Task: estimate the hybrid DFT (HSE06) result for chalcopyrite AgGaTe2 (+1.2% shear strain between [100] and [001]) (remark: without LO-TO splitting).
Answer: highest-frequency Γ mode without LO–TO splitting 204 cm-1

Q: What does DFT (PBEsol) give for Zr2Sn [I4/mmm]?
A: The crystal density is 7.663 g/cm³, the mean distance to the closest neighbouring atom is 3.040 Å, the length of lattice vector a is 3.707 Å, the cell parameter along the c axis is 9.500 Å and the ⟨d_NN⟩ (Zr site, 14-fold coordination) is 3.265 Å.

Task: estimate the DFT (r2SCAN) result for FeCo2AlC [P4/mmm] (+2% biaxial strain in the (100) plane).
Answer: density of states within about 0.2 eV of the Fermi energy 0.472 states/eV per atom, electron spin polarization in an energy window around E_F -27.75 %, maximum local spin moment 2.252 Bohr magnetons, energy relative to the unstrained structure 11.01 meV per atom and mean in-plane stress σ_∥ (positive = tensile) 7.939 GPa

Q: What does DFT (PBEsol) give for SnGeO4 [I-4m2] (at 5 GPa) (remark: doubtful: two programs disagree under PBEsol)?
A: The lattice thermal conductivity at 300 K, averaged over x, y and z is 10.71 W/m-K, the c-axis component of the lattice thermal conductivity tensor at 300 K is 9.003 W/m-K and the Tr(κ_L)/3 at 300 K with zero isotopic mass variance is 10.83 W/m-K.

Task: estimate the AM05 result for CrMoNi8 [P4/m].
Answer: density of states within about 0.2 eV of the Fermi energy 1.159 states/eV per atom

Task: estimate the DFT (r2SCAN) result for TaNiAl [Imma].
Answer: enthalpy of formation -0.49 eV atom⁻¹

Task: estimate the DFT (r2SCAN) result for Ca3SrTaNbO9 [P3m1].
Answer: ω_max(Γ) of the simulation cell 891.4 cm-1

Q: What does DFT (PBEsol) give for LaGe5 [Immm] (+2.25% biaxial strain in the (100) plane, other dimensions held)?
A: The lowest optical phonon frequency at Γ (imaginary shown as negative) is 73.75 cm-1.

Q: What does N12 give for Pd2InSn [P4/mmm]?
A: The bulk resistivity × MFP, c direction is 12.70 10⁻¹⁶ Ω m².

Task: estimate the DFT (PBEsol) result for CaMgSF2 [P4mm].
Answer: electron effective mass 0.41 m_0

Task: estimate the PBEsol+D3 result for NaSrCO3F [P-6m2] (remark: doubtful: it includes the strain energy of another functional's geometry).
Answer: enthalpy of formation -2.42 eV atom⁻¹

Q: What does DFT (PBEsol) give for Cu3Te2 [R32]?
A: The polarization-averaged intraband plasma energy is 3.540 eV, the in-plane Drude plasma frequency is 3.746 eV, the free-carrier plasma energy in the c direction is 3.087 eV, the ρ × λ (directional average) is 15.32 10⁻¹⁶ Ω m², the ρ_0λ within the basal plane is 14.01 10⁻¹⁶ Ω m² and the bulk resistivity × MFP, c direction is 18.89 10⁻¹⁶ Ω m².

Q: What does OFR2 give for HfSb2 [P4/nmm]?
A: The density of states within about 0.2 eV of the Fermi energy is 0.373 states/eV per atom.

Q: What does mBEEF give for VSi2 [Fm-3m]?
A: The enthalpy of formation is 0.37 eV atom⁻¹.
Experiment gives VSi2 (P6222) a formation enthalpy of -30 kcal/mol (298 K).

Task: estimate the DFT (r2SCAN) result for SrPt3O6 [Cmmm].
Answer: Voigt–Reuss–Hill shear modulus 63.07 GPa, modulus of elasticity (Hill average) 171.3 GPa, Poisson's ratio from the Hill-averaged bulk and shear moduli 0.358, aggregate compressional wave velocity V_P 5.274 km s⁻¹, polycrystalline transverse sound velocity 2.480 km s⁻¹ and Debye temperature derived from elastic moduli 358.6 K

Q: What does PET-OMAD-S+D3(BJ) (machine-learned potential) give for BeZnCd4S6 [Cm]?
A: The average volume per atom is 21.0 Å^3/atom.

Q: What does MN12-SX give for Pb2Ge2STe3 [R3m]?
A: The theoretical direct gap E_g,dir is 1.704 eV.

Task: estimate the hybrid DFT (HSE06) result for YCuIn [P63/mmc] (on the lattice of ScCuIn).
Answer: theoretical band-gap energy 0.00 eV

Task: estimate the DFT (r2SCAN) result for ScPt2Cd [I-4m2].
Answer: ρ_ph(300 K) in the ab plane 9.479 uOhm cm, ρ_c (phonon-limited, 300 K) 11.55 uOhm cm, electron-phonon coupling constant λ 0.189 and electron mean free path (EMFP) at 300 K 17.84 nm

Task: estimate the hybrid DFT (HSE06) result for CuAlCl4 [I-4].
Answer: average volume per atom 27.3 Å^3/atom
As measured, CuAlCl4 (Pna21) has a volume of 25.06 Å³/atom (293 K, diffraction).

Task: estimate the r2SCAN+rVV10 result for MgLaPt2Al2 [P-3m1].
Answer: density of states within about 0.2 eV of the Fermi energy 0.558 states/eV per atom

Q: What does DFT (PBEsol) give for Ga4AlAs5 [I-4] (remark: doubtful)?
A: The ε(0) is 14.8.

Q: What does PET-OMAD-S (machine-learned potential) give for PdCu4Sb [F-43m] (+2.25% shear strain between [001] and [110]) (remark: without LO-TO splitting)?
A: The highest-frequency Γ mode without LO–TO splitting is 330 cm-1.

Q: What does rVV10 give for Al2Ge [P63/mmc]?
A: The average volume per atom is 23.3 Å^3/atom.

Q: What does DFT (r2SCAN) give for Ba3In2O6 [I4/mmm] (+1.5% shear strain between [110] and [001])?
A: The lowest optical phonon frequency at Γ (imaginary shown as negative) is 59.85 cm-1.

Task: estimate the hybrid DFT (HSE06) result for Fe2PdAl3 [P-3m1] (remark: doubtful: a missing or small moment may come from starting with too little spin, or none).
Answer: enthalpy of formation -0.26 eV atom⁻¹

Task: estimate the DFT (PBEsol) result for La2Se3 [P21/m] (remark: without LO-TO splitting).
Answer: highest-frequency Γ mode without LO–TO splitting 186 cm-1

Q: What does rVV10 give for Zr3TiSe8 [R-3m]?
A: The Voigt–Reuss–Hill shear modulus is 13.82 GPa, the modulus of elasticity (Hill average) is 36.49 GPa, the c11 is 100.2 GPa, the c12 is 23.71 GPa, the c13 is 12.58 GPa and the c33 is 39.56 GPa.

Q: What does r2SCAN+D3(BJ) give for NbWSe3Te [P3m1]?
A: The average volume per atom is 22.5 Å^3/atom.

Q: What does DFT (PBEsol) give for CaLaAg2As2 [P-3m1]?
A: The c33 is 66.67 GPa, the c44 is 34.62 GPa, the polarization-averaged intraband plasma energy is 3.019 eV, the in-plane Drude plasma frequency is 3.402 eV, the free-carrier plasma energy in the c direction is 2.049 eV and the ρ × λ (directional average) is 24.96 10⁻¹⁶ Ω m².

Q: What does CAM-B3LYP give for Tl2MnSnS4 [I-42m]?
A: The average volume per atom is 27.1 Å^3/atom.

Q: What does DFT (PBEsol) give for CaScGa [P4/nmm]?
A: The ρ_0λ within the basal plane is 30.47 10⁻¹⁶ Ω m², the bulk resistivity × MFP, c direction is 59.63 10⁻¹⁶ Ω m², the Poisson's ratio from the Hill-averaged bulk and shear moduli is 0.307, the aggregate compressional wave velocity V_P is 4.524 km s⁻¹, the polycrystalline transverse sound velocity is 2.387 km s⁻¹ and the Debye temperature derived from elastic moduli is 270.6 K.